Computed values

monoclinic beryllium selenide (C2/m) by r2SCANh → calculated smallest valence-to-conduction band separation at the same k-point 1.71 eV, density 3.75 g cm⁻³; vs lab value: BeSe (sphalerite, F-43m): density 4.315 g/cm³; BeSe (zincblende, F-43m): smallest direct gap 5.5 eV (direct gap at zone centre)
(001)-oriented triclinic Ag5Au2In5(SO4)12 surface (P-1) by r2SCAN → surface energy per unit area 0.3 J m-2
rock-salt InN (Fm-3m) by r2SCAN+rVV10 → elastic shear modulus 113 GPa, elastic modulus (E) 283 GPa
Li2CaTiO4 (I-42m) by r2SCAN → density 3.10 g cm⁻³, E_compound − E_competing phases 25 meV/atom, E_coh 5.59 eV atom⁻¹
orthorhombic Ta4Ga2C (Pbam) by r2SCAN → total magnetic moment per atom 0.0 Bohr magnetons per atom
SrZnO2 (P3121) by HSE06 → calculated smallest valence-to-conduction band separation at the same k-point 3.85 eV, calculated fundamental gap including spin–orbit effects 3.85 eV; vs lab value: SrZnO2 (Pnma): band gap 3.95 eV (nanostructure, optical absorption edge)
GeSe2 (P42/nmc) by HSE06 → calculated bandgap energy 1.9 eV; vs lab value: GeSe2 (amorphous): optical gap 2.2 eV (optical absorption)
Bi12NbO20 (I23) by r2SCAN+rVV10, with faces that a learned potential relaxed and DFT didn't → E_f (5 nm NP, from slabs relaxed by MLIP, not DFT) -1.419 eV atom⁻¹
LiBC (P63/mmc), interstitial H by r2SCAN+rVV10, against HSE06's band edges → donor ionisation energy (E_C − E_D) 0.32 eV, acceptor charge transition level referenced to the VBM 1.28 eV, energy separation between the deepest defect level and the nearest band edge 0.32 eV, defect formation energy of interstitial hydrogen in the +1 charge state for E_F at the top of the valence band 1.08 eV
trigonal Pt8Ge (P-31m) by r2SCAN → density 19.78 g cm⁻³, E_compound − E_competing phases 68 meV/atom, E_coh 5.55 eV atom⁻¹, DOS at E_F 1.21 per eV per atom
tetragonal CsIn2AsSe2 (P-4m2) by r2SCAN+rVV10 → bulk modulus K 36 GPa
(001)-oriented monoclinic Mg3Al2Si3N8 surface (P21) by r2SCAN → molecular CH4 adsorption energy (DFT, r2SCAN) -0.29 eV
tetragonal SrAgCuGeS4 (I-4) by r2SCAN+rVV10 → volume 21 A^3/atom
tetragonal Li3Sc5Co4 (P4/mmm) by r2SCAN → volume 18 A^3/atom
PtBr2F2 (Cmmm) by HSE06 → calculated smallest valence-to-conduction band separation at the same k-point 1.86 eV, calculated fundamental gap including spin–orbit effects 1.49 eV
triclinic CaMg2Mn2(CN2)5 (P-1) by r2SCAN+rVV10 → conduction-band effective mass 1.80 m_0